Calculated properties

Tl₃CrO₄ (space group P2₁, No. 4), bands: r2scan by constrained RPA (on r2SCAN's bands without spin) -> repulsion U in the frontier d bands by constrained RPA 2.6 eV, Hund's coupling J in the frontier d bands by constrained RPA 0.33 eV, ratio U/W of the frontier d bands by constrained RPA 5.98, ratio of the cost of moving an electron between two ions to its orbitals' spread by hopping 3.96
LaNiO₃ (space group R3̄c, No. 167) by GGA-PBE -> net moment 0.11 μB per atom
Sc₅NiTl₂Pb (space group Cmcm, No. 63) by r²SCAN -> density 7.50 g/cm³, energy above competing phases 5 meV/atom, cohesive energy 3.99 eV/atom, states at Fermi level 0.62 per eV per atom
Mg₄CdPb (space group Amm2, No. 38) by r²SCAN -> volume 23.0 Å³ per atom
Yb₂PdGe₆ (space group Amm2, No. 38) by GGA-PBEsol -> energy to lift an f electron into the empty bands, in the Hubbard-I limit 6.4 eV
FeV2Se4 (space group Cm), transition: Curie by r2SCAN linear response -> Curie-Weiss temperature by linear response -770 K
Hg₆Si₃Te₁₁ (space group P1, No. 1), without spin polarization by r²SCAN -> calculated least direct gap 1.03 eV
SrIr₂B₂ (space group I4/mmm, No. 139) by GGA-PBE -> volume 16.5 Å³ per atom [expt.: SrIr2B2 (Fddd): volume = 15.19 Å³/atom (diffraction)]
cubic rubidium lead fluoride by r²SCAN -> calculated least direct gap 3.34 eV
Sc₂InCl₂F₅ (space group Amm2, No. 38) by r2SCAN+rVV10 -> net moment 0.00 μB per atom
EuRhGeH (space group P4/nmm) by r²SCAN -> largest atomic moment 6.52 μB, magnetisation 1.18 T, size of the spin polarisation at Fermi level 75 %, lead of parallel spins over the best other order 9 meV per magnetic atom
SrLa₂Al₂O₇ (space group I4mm, No. 107) by r2SCANh -> calculated least direct gap 4.41 eV, density 6.20 g/cm³, energy above competing phases 4 meV/atom
RhAsTe (space group Pmn2₁, No. 31) by r²SCAN -> volume 20.6 Å³ per atom
Rb₂CeO₃ (space group C2/m, No. 12) by r2SCAN+rVV10 -> volume 18.9 Å³ per atom
Re2Be3B (space group P63/mmc) by GGA-PBE -> energy of formation -0.21 eV per atom
Ba₃Mg₂Sb₂Te₂ (space group R3̄m, No. 166) by HSE -> calculated least direct gap 2.15 eV, density 4.74 g/cm³, energy above competing phases 6 meV/atom